Simulation summary

Q: What does derived from a Pourbaix diagram (r2SCAN, with tabulated energies of ions and oxides) give for Fe2Co3Al in P-3m1, trigonal?
A: The largest driving force per Co atom to decompose in water at pH 14 from −0.2 to 0.2 V is 1.94 eV.

Q: What does derived from a Pourbaix diagram (r2SCAN, with tabulated energies of ions and oxides) give for Mn6Co5Ga in Cmmm, orthorhombic?
A: The largest driving force per Co atom to decompose in water at pH 14 from −0.2 to 0.2 V is 2.612 eV.

Q: What does derived from a Pourbaix diagram (r2SCAN, with tabulated energies of ions and oxides) give for Fe3Co4Ga in P4/mmm?
A: The largest driving force per Co atom to decompose in water at pH 14 from −0.2 to 0.2 V is 1.001 eV.